Computed values

[rVV10] W2MoS6 (Cm): volume = 18.5 Å³/atom
[PBEsol] LiInW2O6 (Fm-3m): volume = 12.0 Å³/atom
[EAM (force field)] Fe2CuNi (P4/mmm): volume = 11.6 Å³/atom
[PBE+D3(BJ)] Pt3S2Se4 (C2/m): volume = 19.0 Å³/atom
[PBE] ordered CdTe0.25Se0.75 (P-43m): volume = 31.4 Å³/atom
[revTPSS] YAl2InN4 (Cmmm): volume = 11.5 Å³/atom
[PBE] ordered W0.5Mo0.5 (P2_1/m): volume = 15.9 Å³/atom
[LDA] 1T-tantalum disulfide: volume = 18.0 Å³/atom; vs measured: TaS2 (Fmm2): volume = 35.06 Å³/atom (diffraction)
[PET-MAD-S 1.6 (machine-learned potential)] fcc rhodium metal: volume = 13.8 Å³/atom; vs measured: volume = 13.75 Å³/atom (diffraction)
[LDA] beta-HfNBr (R-3m): volume = 17.6 Å³/atom; vs measured: HfNBr (Pmmn): volume = 21.12 Å³/atom (diffraction)
[PBE] InGa3Al2As2Sb4 (Cm): volume = 28.9 Å³/atom
[r2SCAN] Cs4SnGeI12 (R-3m): volume = 45.1 Å³/atom